{"compound": "Swarts reagent (SbF3)", "space_group": "No. 62", "method": "r2SCAN+D3", "theoretical E_gap [eV]": 4.98, "experiment": "SbF3 (Ama2): optical gap 4.3 eV (UV-vis-NIR absorption edge)"}
{"compound": "B2DyRe", "space_group": "No. 62", "method": "r2SCAN", "remark": "4f levels left out", "theoretical E_gap [eV]": 0.00}
{"compound": "F6GaKTl2", "space_group": "No. 225", "method": "HSE06", "theoretical E_gap [eV]": 5.89}
{"compound": "beta-calcium tetrahydroborate", "space_group": "No. 84", "method": "HSE06", "theoretical E_gap [eV]": 6.58}
{"compound": "GeNaP", "space_group": "No. 160", "method": "HSE06", "theoretical E_gap [eV]": 0.99}
{"compound": "Ba2H5Ir", "space_group": "No. 31", "method": "HSE06", "theoretical E_gap [eV]": 1.28}
{"compound": "IrKTe2", "space_group": "No. 166", "method": "QSGW", "theoretical E_gap [eV]": 1.59}
{"compound": "orthorhombic lithium indium disulfide", "method": "HSE06+D3", "theoretical E_gap [eV]": 3.47, "experiment": "band gap 3.59 eV (298 K)"}
{"compound": "NaLiW2N2F8", "space_group": "C2", "method": "HSE06", "theoretical E_gap [eV]": 4.30}
{"compound": "O6Sr2TaTi", "space_group": "No. 87", "method": "r2SCAN", "theoretical E_gap [eV]": 0.00}
{"compound": "Cl15K3Nb2", "space_group": "No. 5", "method": "r2SCAN+rVV10", "theoretical E_gap [eV]": 2.21}
{"compound": "RbGeCl3", "space_group": "P21/m", "method": "r2SCAN+rVV10", "theoretical E_gap [eV]": 4.00, "experiment": "optical gap 3.9 eV (powder, UV-visible absorption edge)"}
{"compound": "InBr3", "space_group": "C2/m", "method": "HSE06", "theoretical E_gap [eV]": 3.65}
{"compound": "antiperovskite GeOSr3", "space_group": "No. 62", "method": "HSE06", "theoretical E_gap [eV]": 0.78}
{"compound": "CdMoO6Sr2", "space_group": "No. 12", "method": "HSE06", "theoretical E_gap [eV]": 3.71}
{"compound": "plumbous oxide (PbO)", "space_group": "No. 129", "method": "G0W0 with spin-orbit coupling", "theoretical E_gap [eV]": 2.30, "experiment": "band gap 1.9 eV (tetragonal, indirect)"}
{"compound": "NaLa5Ti5O18", "space_group": "R3", "method": "DD-RSH-CAM with spin-orbit coupling", "theoretical E_gap [eV]": 5.15}
{"compound": "KB4O6F", "space_group": "R3", "method": "HSE06", "theoretical E_gap [eV]": 7.15}
{"compound": "B2CsO6Ta", "space_group": "No. 8", "method": "PBE0", "theoretical E_gap [eV]": 5.79}
{"compound": "BeF5Lu", "space_group": "No. 15", "method": "r2SCAN", "theoretical E_gap [eV]": 7.32}
{"compound": "PtSe", "space_group": "No. 127", "method": "HSE06", "theoretical E_gap [eV]": 0.49}
{"compound": "CeP2Ru2", "space_group": "No. 139", "method": "r2SCAN", "theoretical E_gap [eV]": 0.00}
{"compound": "Ba5O9Zr2", "space_group": "No. 13", "method": "HSE06", "theoretical E_gap [eV]": 4.53}
{"compound": "Sr2Ti3O8", "space_group": "C2/m", "method": "r2SCAN", "theoretical E_gap [eV]": 3.25}
{"compound": "C2N2Se2Sr", "space_group": "No. 15", "method": "r2SCAN+rVV10", "theoretical E_gap [eV]": 3.72}
{"compound": "LiMgRh", "space_group": "No. 216", "method": "r2SCAN+rVV10", "theoretical E_gap [eV]": 0.00}
{"compound": "Ba4O12SnTi3", "space_group": "No. 186", "method": "HSE06", "theoretical E_gap [eV]": 3.92}
{"compound": "fluorite-type lanthanum dihydride", "method": "r2SCAN", "theoretical E_gap [eV]": 0.00, "experiment": "band gap 0 eV (a metal, no gap)"}
{"compound": "Cs2O12TiW3", "space_group": "No. 166", "method": "HSE06", "theoretical E_gap [eV]": 3.93, "experiment": "CsTi0.5W1.5O6 (alloy, Fd-3m): band gap 3.5 eV (diffuse reflectance)"}
{"compound": "rhombohedral KAsF6", "space_group": "R-3", "method": "HSE06", "theoretical E_gap [eV]": 8.31}
{"compound": "rutile titanium(IV) oxide", "space_group": "No. 136", "method": "vdW-DF3-opt2", "theoretical E_gap [eV]": 1.83, "experiment": "band gap 3.0 eV (rutile, direct)"}
{"compound": "CaBrCl", "space_group": "Pnma", "method": "r2SCAN+rVV10", "theoretical E_gap [eV]": 5.20}